TaGe2(10-10) (P6222) deposited on GaP(110) (F-43m) by r2SCAN+rVV10 → shortest distance across 2.35 Å, interface dipole -0.940 eV
MgF2(100) (P42/mnm)/Zn2V2O7(111) (C2/m) stack by r2SCAN+rVV10 with HSE06 band edges → valence offset (film less substrate) -2.79 eV, conduction offset (film less substrate) 3.39 eV
NaAlF4(010) (Cmcm)/Bi2TeO6(010) (Cmce) stack by r2SCAN+rVV10 with HSE06 band edges → valence offset (film less substrate) -2.53 eV, conduction offset (film less substrate) 3.79 eV
In0.375Ga0.625As/AlAs0.75Sb0.25 on In0.375Ga0.625As(001) by HSE06+SOC → electron barrier from the first layer into the second 0.633 eV, hole barrier from the first layer into the second 0.215 eV, calculated first layer's gap 0.743 eV, calculated second layer's gap 1.59 eV
I4/mmm Pt2Si(112) on I41/amd TaBO4(100) by r2SCAN+rVV10 (remark: this method failed a lab check: work of separation) → work of separation 0.863 J/m²
Au(111) (Fm-3m)/Al4C3(0001) (R-3m) Schottky contact by r2SCAN+rVV10 with HSE06 band edges (remark: this method failed a lab check: a barrier's change between two metals on one substrate) → electron barrier 1.32 eV, hole barrier 0.824 eV
Ta2Si on Si(111) by r2SCAN with HSE06 band edges → electron barrier 0.521 eV, hole barrier 0.598 eV
MgSc2S4(100) (Fd-3m) deposited on Sm2O2S(01-11) (P-3m1) by r2SCAN+rVV10 → work of separation 0.803 J/m², shortest distance across 1.93 Å, interface dipole 1.16 eV
NaTaO3(120)–Ta(110) interface by r2SCAN+rVV10 (remark: this method failed a lab check: a work of adhesion's change between two substrates) → work of separation 1.97 J/m², work of adhesion (at most twice the metal's surface energy) 1.97 J/m², contact angle 108 degrees
MgF2(110) (P42/mnm) deposited on KCl(100) (Fm-3m) by r2SCAN+rVV10 → work of separation 0.335 J/m², shortest distance across 2.81 Å, interface dipole 0.691 eV
Ni3Al (Fm-3m) by r²SCAN → density 7.66 g/cm³, energy above competing phases 73 meV/atom, cohesive energy 4.74 eV/atom, states at Fermi level 0.62 per eV per atom [measured: Ni3Al (L1_2, Pm-3m): cohesive energy 4.62 eV per atom; Ni3Al (Pm-3m): density 7.5 g/cm³]
In0.125Ga0.875As0.1875Sb0.8125/Al0.5Ga0.5As0.25Sb0.75 heterojunction, pseudomorphic on Al0.5Ga0.5As0.25Sb0.75(001) by HSE06+SOC → electron barrier from the first layer into the second 0.506 eV, hole barrier from the first layer into the second 0.300 eV, calculated first layer's gap 0.451 eV, calculated second layer's gap 1.26 eV
Pm-3m HoRh(100) on Fm-3m SrTe(100) by r2SCAN+rVV10 → shortest distance across 2.96 Å, interface dipole 1.42 eV
Zr(0001) (P63/mmc) deposited on Ta2B(101) (I4/mcm) by r2SCAN+rVV10 → work of separation 4.44 J/m², shortest distance across 2.50 Å, contact potential 0.705 eV
TeO3 (P42/mnm) by r2SCAN+rVV10 → volume 11.7 Å³/atom [measured: TeO3 (R-3c): volume 11.27 Å³/atom (diffraction)]
Ir(100) (Fm-3m) deposited on LaCuOS(102) (P4/nmm) by r2SCAN+rVV10 → shortest distance across 2.01 Å, interface dipole 2.14 eV